PBE+U gives CrMoO6 (space group P4/mmm) (at 5 GPa) a magnetic moment of 0.0 μB per atom.
CHGNet 0.3.0 (machine-learned potential) predicts that nickelous oxide (space group R3̄m) has a G_VRH of 40.79 GPa, a Hill Young's modulus E_H of 111.3 GPa, a Poisson's ratio ν_H in the Hill approximation of 0.364, a polycrystalline longitudinal sound velocity of 5.390 km/s, a v_t (polycrystal) of 2.490 km/s and a Debye temperature from elastic constants of 395.3 K. When it is measured, the shear modulus is 90.77 GPa (298 K, Voigt-Reuss-Hill average of measured pseudocubic elastic constants), the Young's modulus is 231.9 GPa (single crystal, 298 K, Voigt-Reuss-Hill average of measured pseudocubic elastic constants), the Poisson's ratio is 0.28 (single crystal, 298 K, Voigt-Reuss-Hill average of measured pseudocubic elastic constants), the longitudinal speed of sound is 6.58 km/s (trigonal, single crystal, 296 K, Hill average from single-crystal constants, ultrasonic pulse), the transverse speed of sound is 3.651 km/s (trigonal, single crystal, 296 K, Hill average from single-crystal constants, ultrasonic pulse) and the Debye temperature is 579.2 K (trigonal, single crystal, 296 K, from elastic constants, ultrasonic pulse).